First-principles data

monoclinic barium gold bismuth antimonide BaAu₂BiSb (P2₁/m) / PET-OMat-S (machine-learned potential) (remark: without LO-TO splitting) / highest Γ-point phonon frequency: 153 1/cm
monoclinic calcium lutetium scandium oxide Ca₂Lu₃ScO₈ (Cm) / hybrid DFT (HSE06) / ρ_calc: 7.077 g/cc / average nearest-neighbour interatomic distance: 2.177 Å / a: 10.65 Å / b: 3.211 Å / unit-cell parameter c: 10.68 Å / β (conventional cell): 90.56 °
orthorhombic HfZr₂Pt₂NiAl₃ (Imm2) / SevenNet-l3i5 (machine-learned potential) / elastic Debye temperature θ_D: 199.9 K
tetragonal ordered Ta₀.₅Nb₀.₅Al₃ (P4/mmm) / DFT-PBEsol / volume: 16 Å^3/atom
PbHgSe2 (Amm2) / DFT (LDA) / average DOS within approximately ±0.2 eV of the Fermi level: 0.365 states/eV per atom / Fermi velocity averaged over the Fermi surface: 3.902 10⁵ m/s
monoclinic tin lead zinc selenide Sn₄PbZnSe₆ (C2/m) / DFT (LDA) (remark: doubtful: the gap is so narrow that the bands may be crossed or inverted) / calculated direct band gap: 0.412 eV
trigonal magnesium cadmium zinc telluride MgCdZn₄Te₆ (P3m1) / TASK / orientationally averaged effective hole mass (harmonic average): 0.401 m_e
trigonal titanium tantalum chromium germanide Ti₄TaCrGe₄ (P3m1) / DFT (LDA) (remark: doubtful: it includes the strain energy of another functional's geometry) / heat of formation: 0.1 eV atom⁻¹
D1a MoNi₄, -2% biaxial strain in the (110) plane / PET-OMAD-S (machine-learned potential) / volume: 11 Å^3/atom; vs lab value: unstrained MoNi4 (I4/m): volume = 11.66 Å³/atom (diffraction)
Ni2AuZn (P4/mmm), at 2.5 GPa / hybrid DFT (HSE06) (remark: doubtful: the cell isn't fully relaxed) / average DOS within approximately ±0.2 eV of the Fermi level: 0.293 states/eV per atom / spin polarization near the Fermi level: -41.17 % / maximum site-projected spin moment: 0.507 μB
rhombohedral chromium molybdenum germanide Cr₃Mo₃Ge₂ (R32) / r²SCAN+rVV10 / volume: 13 Å^3/atom
Mn3Cr3Ge2 (R32) / r²SCAN+rVV10 / volume: 11 Å^3/atom
2H-YCuO₂ / HSE06+BSE / median ħω of optical transitions: 6.418 eV
tetragonal cadmium tin sulfide CdSn₄S₅ (I4/mmm) / hybrid DFT (HSE06) / calculated direct band gap: 1.012 eV
hexagonal Mn₄AgC₂As (P-6m2) / r²SCAN+rVV10 (remark: doubtful) / average DOS within approximately ±0.2 eV of the Fermi level: 0.366 states/eV per atom
tetragonal cesium nickel fluoride Cs₂NiF₅ (P4/mmm) / hybrid DFT (HSE06) (remark: doubtful: it includes the strain energy of another functional's geometry) / heat of formation: -2.5 eV atom⁻¹
monoclinic RbLiH₂Br₂Cl₂ (C2), -1.2% uniaxial strain along [010] / DFT (r2SCAN) / volume: 25 Å^3/atom
rhombohedral Y-Ta-Ni-Sn compound YTaNi₂Sn₂ (R3m) / LAK (remark: doubtful: it includes the strain energy of another functional's geometry) / heat of formation: -0.4 eV atom⁻¹
Cr3W6Re2 (C2/m) / HISS / calculated bandgap energy: 0.0 eV
Sr5CaAl4 (P4/mmm) / vdW-DF-cx / average DOS within approximately ±0.2 eV of the Fermi level: 0.781 states/eV per atom
triclinic FeS₆F₂ (P-1), spins ferromagnetic / rev-vdW-DF2 (remark: doubtful) / orientationally averaged effective hole mass (harmonic average): 4.857 m_e
monoclinic nickel gallium sulfide NiGa₂S₄ (C2/m), -3% biaxial strain in the (001) plane / rev-vdW-DF2 / longest Ga–neighbour distance in the first coordination sphere: 2.313 Å / perpendicular strain ε_⊥ along the (001) normal: 1.748 %
orthorhombic zinc nickel oxide ZnNiO₂ (Pmmm) / DFT-PBEsol (remark: doubtful) / orientationally averaged effective hole mass (harmonic average): 1.479 m_e
trigonal CdGeTeO₆ (P-31m), -0.5% biaxial strain in the (0001) plane / r²SCAN+D3(BJ) / volume: 12 Å^3/atom
orthorhombic Ni-Rh-Cu compound NiRhCu₃ (Imm2) / SevenNet-l3i5 (machine-learned potential) (remark: without LO-TO splitting) / highest Γ-point phonon frequency: 239 1/cm
tetragonal yttrium niobium oxide YNbO₄ (I4₁/amd) / MGGAC / electron effective mass m*: 1.06 m_e
tetragonal HfTiAu₂Cu₂In₂ (I-4) / DFT-PBEsol / volume: 17 Å^3/atom
tetragonal Nb₉AsO₂₅ (P4/n), -1.5% uniaxial strain along [110] / hybrid DFT (HSE06) / volume: 13 Å^3/atom
Pb4Cu4TeSSe4 (P-1), +2.4% biaxial strain in the (100) plane, other dimensions held / hybrid DFT (HSE06) / calculated direct band gap: 0.921 eV
orthorhombic Ag-Sc-In-Al compound AgScInAl (Pmmm), -0.75% uniaxial strain along [010] / DFT (r2SCAN) / a: 4.218 Å / b: 4.261 Å / unit-cell parameter c: 4.294 Å / ρ_calc: 6.339 g/cc / average nearest-neighbour interatomic distance: 2.998 Å / minimum first-shell coordination distance d_min of Ag: 2.998 Å
ZrCo7 (P-6m2), on the lattice of TiCo7 / DFT (r2SCAN) / elastic constant C13: 172.6 GPa / elastic constant C33: 346.7 GPa / elastic constant C44: 67.52 GPa / maximum site-projected spin moment: 1.873 μB / polycrystalline Poisson's ratio ν (Hill average): 0.449 / polycrystalline longitudinal sound velocity: 5.438 km s⁻¹
monoclinic C₁₃H₁₀N₄Te₅ (C2), -1.5% biaxial strain in the (010) plane / r²SCAN+D3(BJ) / calculated direct band gap: 1.494 eV